Calculated properties

When Ba8Nb7O24 (space group P3m1) is calculated with r2SCAN meta-GGA (remark: the magnetic order is undecided), the highest magnetic moment on any atom is 0.10 μB, the saturation magnetisation μ_0M_s is 0.01 T and the abs(P(E_F)) is 16 %.
When Ti3Cu3Sb4 (space group R3m) is calculated with r2SCAN+rVV10 (remark: the magnetic order is undecided), the magnetic moment per atom is 0.12 Bohr magnetons per atom.
When SrLaFe4Si4 (space group P4/mmm) is calculated with r2SCAN meta-GGA, the shear modulus μ is 58 GPa and the Young's modulus E is 139 GPa.
We ran r2SCAN meta-GGA on tetragonal MnV2O4 (space group I4_1/amd) and found that its highest magnetic moment on any atom is 3.91 μB, its saturation magnetisation μ_0M_s is 0.15 T and its energetic preference for ferromagnetism over the lowest-lying alternative ordering is -48 meV per magnetic atom. In experiments on MnV2O4 (Fd-3m), the ordered moment is 4.2 μB (for Mn, roughly, at 5 K, by neutron diffraction, on a powder). In experiments on MnV2O4 (spinel, Fd-3m), the saturation moment per atom is 0.293 μB.
We ran r2SCAN meta-GGA on a (01-11) slab of barium iodate (Ba(IO3)2) (space group P-3) and found that its ionization energy is 6.77 eV.
When Th4ScCoPd14 (space group C2/m) is calculated with r2SCAN meta-GGA, the ΔE_f is -0.85 eV/atom.
We ran r2SCAN meta-GGA on Sc3Ge2 (space group P6_3/mmc) and found that its cell volume per atom is 22.6 A^3/atom.
We ran r2SCAN meta-GGA on CaPd6TiSe2S6 (space group R-3) and found that its incompressibility is 95 GPa.
When a (01-15) slab of Mn2Fe2Co (space group R-3m) is calculated with r2SCAN meta-GGA, the work function is 4.44 eV.
When FeBSe3 (space group P-3m1) is calculated with r2SCAN+rVV10, the cell volume per atom is 17.9 A^3/atom.
We ran r2SCAN meta-GGA on Ta4Zn3 (space group Pnma) (no spin) and found that its crystallographic density D_x is 13.71 g/cc, its cohesive energy is 5.27 eV/atom and its DOS(E_F) is 0.556 per eV per atom.
We ran r2SCAN+U, by a search for non-collinear orders on Fe2MoO4 (space group C2/m) and found that its M_tot (noncollinear) is 0.60 μB per formula unit.